Computed values

| Compound | Symmetry | Case | experimental value | Method | Result |
|---|---|---|---|---|---|
| Co5Ni3Pt2 | Amm2 | - | - | SevenNet-l3i5 (machine-learned potential) | lowest zone-center optical phonon frequency (negative if imaginary) 45.60 1/cm |
| Mn$_{2}$GeI$_{6}$ | #162 | - | - | PBEsol+DMFT | largest paramagnetic-state d-shell local moment at long times 4.873 μ_B; maximum equal-time d-shell moment 4.885 μ_B |
| AlB$_{4}$NSb$_{4}$ | #160 | at 5 GPa | - | DFT (LDA) | D(E) averaged from about 0.2 eV below to about 0.2 eV above E$_{F}$ 0.273 states/eV per atom |
| CaCuO$_{2}$ | #59 | - | CaCuO2 (P4/mmm): ordered moment = 0.51 μB (for Cu) | r2SCAN+SOC | max. atomic spin moment m$_{s}$ 0.623 μ_B; maximum absolute site-resolved orbital moment m$_{orb}$ 0.028 μ_B |
| Ac$_{2}$O$_{3}$ | #164 | -2% isotropic strain within the (0001) plane | unstrained Ac2O3 (P-3m1): volume = 18.16 Å³/atom (diffraction) | DFT-HSE06 | average volume per atom 17.9 Å3/atom |
| SrTlO6Br | P312 | on the lattice of SrTlO6I | - | MACE-MPA-0 (machine-learned potential) | bulk modulus K 61 GPa |
| Ti$_{2}$MoNi | #123 | same cell size and shape as Ti$_{2}$MoPd | - | DFT-HSE06 | single-crystal elastic constant C44 1.69 GPa; ν$_{VRH}$ 0.430; longitudinal sound velocity v$_{l}$ (polycrystalline) 4.782 km s⁻¹; polycrystalline transverse sound velocity 1.675 km s⁻¹; elastic Debye temperature θ$_{D}$ 227.0 K |
| ZnN6 | C2 | -2% biaxial strain in the (001) plane | - | DFT-r2SCAN | m$_{h}$* (harmonic average over directions) 1.591 m_0; ΔE vs. the undeformed cell 2.647 meV per atom; direction-averaged in-plane stress σ$_{ip}$ (positive for tension) -1.083 GPa |